crystal & space group & system & method & result & experiment \\
\hline
H1 N3 O4 S5 & P1 & - & r2SCAN+D4 & average volume per atom 16 Å3/atom & - \\
MnV2O7 & R-3m & - & r2SCAN+U & average volume per atom 17 Å3/atom & - \\
In2SiCl6 & Fm-3m & - & r2SCAN & electronic part of the relative permittivity at the r²SCAN level 4.19 & - \\
PdGeSe & F-43m & - & r2SCAN+rVV10 & modulus of rigidity (G) 18 GPa; E-modulus 51 GPa & - \\
LiLuO2 & I41/amd & compare: structure & RPBE against the same structure & ΔE (RPBE) relative to the lower-lying structure in the trial report 4 meV per atom & - \\
Mg2NiH4 & C2/c & - & an optimally tuned hybrid (PBE-based) & min. direct gap minus E_g (optimally tuned hybrid DFT) 0.09 eV; optimally tuned short-range exact-exchange fraction 12.6 %; spread of the Wannier function used for tuning 2.66 Å² & - \\
Na2 S3 Sn1 & C2/m & - & HSE06 & theoretical minimum direct band gap 2.71 eV & - \\
Li3RuO4 & I-43m & - & r2SCAN & formation energy per atom -1.8 eV/atom & - \\
Co4 Ni8 Y1 & I4/mmm & - & r2SCAN & theoretical energy band gap 0.0 eV & - \\
AcOBr (actinium oxybromide) & P4/nmm & - & r2SCAN+rVV10 & bulk modulus B_0 63 GPa & - \\
MoReAl2 & P4mm & - & PBE & average volume per atom 15 Å3/atom & - \\
Co2 Ge1 S6 Sn1 & P4_2cm & - & r2SCAN & average volume per atom 23 Å3/atom & - \\
Cu1 Ti3 & Pm-3m & - & PBE & average volume per atom 16 Å3/atom & Cu1 Ti3 (P4/mmm): volume = 15.53 Å³/atom (diffraction) \\
Ba2NiIrO6 & C2/m & - & PBE & net spin moment 0.0 μB per atom & - \\
Ca1 H6 K1 Rh1 & F-43m & - & HSE06 & theoretical minimum direct band gap 4.46 eV & - \\
triclinic copper tungstate & P-1 & - & r2SCAN+rVV10 & formation energy per atom -1.8 eV/atom & formation enthalpy = -1105 kJ/mol (298 K) \\